DFT results

| compound | symmetry | case | functional | remark | result | measured |
|---|---|---|---|---|---|---|
| BaLa2MnS5 | I4/mcm | ISPIN = 1 | SOGGA | - | calculated VBM–CBM gap 0.0 eV | - |
| Ag2Ir5 | I4/mmm | - | PBEsol | - | average volume per atom 15 Å³/atom | - |
| Ba3RhC3N3 | P6_3/m | uniaxial strain ∥ [11-20]: -1.6% | r2SCAN | - | c-axis lattice parameter 5.820 Å; mass density 4.582 g/cm3; mean NN distance 1.751 Å; minimum first-shell distance around Ba 2.729 Å; longest center-to-vertex distance in the Ba coordination polyhedron 3.668 Å; average lateral strain 0.524 % | unstrained Ba3RhC3N3 (P63/m): a = 9.233, c = 5.816 Å (293 K, synchrotron powder diffraction) |
| SrSc2O4 | C2/m | - | LDA | doubtful: it includes the strain energy of another functional's geometry | heat of formation -3.6 eV/atom | - |
| Mg2GdPt9 | R-3m | - | HSE06 | - | calculated VBM–CBM gap 0.0 eV | - |
| WPd6Ga | P4/mmm | - | PBEsol | - | average volume per atom 15 Å³/atom | - |
| Mg2CuAlTe4 | I-42m | - | PET-OMat-S (machine-learned potential) | - | heat of formation -0.6 eV/atom | - |
| PbSn2Se3 | Immm | +2.25% biaxial strain in the (001) plane, other dimensions held | r2SCANh | - | calculated VBM–CBM gap 0.3 eV | - |